We ran MACE-MPA-0 (machine-learned potential) on AlLu<sub>2</sub>O<sub>6</sub>Sc [R3, no. 146] and found that its bulk modulus is 146 GPa.
Measurements on CuGaSe2 (I-42d) find a = 5.612 Å (chalcopyrite) and a density of 5.56 g/cm³ (chalcopyrite). When chalcopyrite CuGaSe<sub>2</sub> is calculated with DFT-LDA, the lattice constant a is 5.520 Å, the lattice constant c is 10.98 Å, the density is 5.783 g/cm³, the mean distance to the nearest neighbour is 2.372 Å and the shortest distance from Cu to another atom is 2.358 Å.
We ran rVV10 on Se<sub>2</sub>W [P6<sub>3</sub>/mmc, no. 194] (constrained to the WS<sub>2</sub> lattice) and found that its lowest optical phonon at the zone centre (negative if imaginary) is 37.85 cm⁻¹.
Experimentally, In2Li3 (R-3m) has a volume of 19.18 Å³/atom (diffraction). When In<sub>2</sub>Li<sub>3</sub> [R-3m, no. 166] is calculated with vdW-DF-C09, the volume is 19 Å³/atom.
We ran DFT (PBE) on AlN<sub>3</sub>Sc<sub>2</sub> [Immm, no. 71] and found that its lowest optical phonon at the zone centre (negative if imaginary) is 63.70 cm⁻¹ and its mean electronic relative permittivity is 9.060.
As measured, unstrained FePt3 (Pm-3m) has a volume of 14.42 Å³/atom (diffraction). We ran MEAM (force field) on FePt3 [P4/mmm] (+2.25% biaxial strain in the (001) plane) and found that its volume is 14 Å³/atom.
We ran DFT (PBE) on AlCr<sub>4</sub>CuS<sub>8</sub> [F-43m, no. 216] (+2% axial strain along [111] at fixed cross-section) and found that its mean distance to the nearest neighbour is 2.337 Å, its shortest distance from Al to its first shell of neighbours is 2.306 Å and its longest distance from Al to its first shell of neighbours is 2.323 Å.
When BrClK<sub>2</sub> [Cm, no. 8] is calculated with r2SCAN meta-GGA, the energy relative to the C2/m order is -0.794 meV/atom.
We ran DFT (PBE) on ErFe₂Si₃ [I4/mmm] and found that its lattice constant a is 3.918 Å and its lattice constant c is 23.67 Å.
When AgCdInSb<sub>2</sub> [Cmc2<sub>1</sub>, no. 36] is calculated with DFT (PBE), the density of states within about 0.2 eV of the Fermi level is 0.371 states/eV per atom.
When Sr2SnZrO6 [I4/m] is calculated with optB88-vdW (remark: doubtful), the hole mass (harmonic mean over directions) is 2.507 m_e.
We ran r2SCAN meta-GGA on Cu<sub>2</sub>InIr [R3m, no. 160] (at a pressure of 2.5 GPa) and found that its volume is 14 Å³/atom.
We ran DFT (PBEsol) on MnS2 [Pnnm] (remark: doubtful) and found that its density of states within about 0.2 eV of the Fermi level is 0.274 states/eV per atom.
We ran BLYP on RhRu<sub>3</sub> [Pmm2, no. 25] and found that its volume is 15 Å³/atom.
We ran DFT (PBE) on Pb<sub>8</sub>S<sub>2</sub>Se<sub>3</sub>Te<sub>3</sub> [Pmm2, no. 25] (uniaxially strained by +2% along [001]) and found that its longest distance from Te to its first shell of neighbours is 3.642 Å and its mean transverse strain is -0.280 %.
When CaPbO3 [I4/mcm] is calculated with WC, the theoretical band gap is 0.2 eV.
In experiments on AlNi (Pm-3m), the volume is 11.96 Å³/atom (diffraction). When AlNi [P-6m2, no. 187] is calculated with PET-OMat-S (machine-learned potential), the volume is 13 Å³/atom.
When AlInN<sub>4</sub>Sc<sub>2</sub> [I4/mmm, no. 139] is calculated with DFT (PBE), the formation energy is -1.1 eV/atom.
When Au<sub>2</sub>O<sub>3</sub> [Fdd2, no. 43] is calculated with HSE06@PBE, the theoretical band gap is 2.4 eV.
We ran GFN1-xTB (tight binding) on Al<sub>8</sub>AsP<sub>7</sub> [Pmm2, no. 25] (uniaxially strained by +2% along [010]) and found that its volume is 22 Å³/atom.
When a sheet of NbTe2 (on the lattice of VTe2) is calculated with DFT (PBEsol), the work function is 4.7 eV.
We ran PET-OMat-S (machine-learned potential) on Al<sub>2</sub>TaTi [I4/mmm, no. 139] and found that its elastic constant C44 is 125.0 GPa and its Poisson's ratio (Hill average) is 0.279.
When CSiTi<sub>2</sub> [Pmc2<sub>1</sub>, no. 26] is calculated with DFT (PBEsol), the formation energy is -0.6 eV/atom.
When FeRu [P4/mmm, no. 123] (uniaxially strained by +1% along [100]) is calculated with r2SCAN+rVV10 (remark: doubtful), the volume is 12 Å³/atom.